At the SevenNet-0 (machine-learned potential) level, SrN3Cl in P21/m shows an average volume per atom of 18.0 Å³/atom.
According to r2SCAN meta-GGA, tetragonal PdNiGe in No. 129 (+1.5% biaxial strain in the (110) plane, other dimensions held) has a DOS within ~0.2 eV of E_F of 0.174 states/eV per atom, an elastic strain energy of 7.594 meV atom⁻¹ and an average in-plane stress (σ_xx + σ_yy)/2 (tensile > 0) of 5.730 GPa.
According to DFT (PBEsol), orthorhombic Na3LiCl4 in No. 44 has a polycrystalline longitudinal elastic wave velocity v_l of 4.007 km/s, a polycrystalline shear wave velocity of 1.782 km/s and a Debye characteristic temperature from elastic data of 204.8 K.
According to DFT (PBEsol), tetragonal PdFeOTe in No. 129 has an elastic stiffness c13 of 29.97 GPa, an elastic stiffness c33 of 157.9 GPa, an elastic stiffness c44 of 10.55 GPa, a largest on-site spin moment of 2.724 Bohr magnetons and a Voigt-Reuss-Hill Poisson ratio ν_VRH of 0.361.
At the GLLB-SC level, rhombohedral KNbO3 in R3m (+2.4% biaxial strain in the (11-20) plane) shows a calculated minimum direct band gap of 5.378 eV.
At the DFT (PBEsol) level, tetragonal HfZrO4 in No. 88 shows a mass density of 8.438 g/cm^3, a mean distance to the closest neighbouring atom of 2.060 Å, a cell parameter a of 5.048 Å, a lattice parameter c of 10.31 Å, a mean interatomic distance between hafnium and its 4 nearest neighbouring atoms of 2.056 Å and a mean interatomic distance between zirconium and its 4 nearest neighbouring atoms of 2.078 Å.
According to r2SCAN meta-GGA, tetragonal Y2VAsO8 in No. 119 has an average volume per atom of 13.3 Å³/atom.
According to DFT-LDA, fcc Ir has an average volume per atom of 13.9 Å³/atom. As measured, it has a volume of 14.15 Å³/atom (diffraction).